a Pourbaix diagram (r2SCAN+rVV10, with tabulated energies of ions and oxides) gives Al1 Sb3 Sr3 (Cmce, no. 64) (pH: 7) a Pourbaix decomposition energy at pH 7 and 1.23 V of 5.50 eV/atom, an atomic fraction lost to dissolution or gas evolution at pH 7 and 1.23 V (excluding O and H) of 71 % and a PBR based on oxygen-containing solid products (pH 7, 1.23 V) of 0.3. a Pourbaix diagram (r2SCAN, with tabulated energies of ions and oxides) gives MgTi2O4 (R3m) (pH: 7) a Pourbaix decomposition energy at pH 7 and 1.23 V of 0.64 eV/atom, an atomic fraction lost to dissolution or gas evolution at pH 7 and 1.23 V (excluding O and H) of 33 % and a PBR based on oxygen-containing solid products (pH 7, 1.23 V) of 0.8. a Pourbaix diagram (r2SCAN, with tabulated energies of ions and oxides) gives anti-CdI2-type dititanium monoxide (pH: 7) a Pourbaix decomposition energy at pH 7 and 1.23 V of 4.32 eV/atom, an atomic fraction lost to dissolution or gas evolution at pH 7 and 1.23 V (excluding O and H) of 0.00 % and a PBR based on oxygen-containing solid products (pH 7, 1.23 V) of 1.7.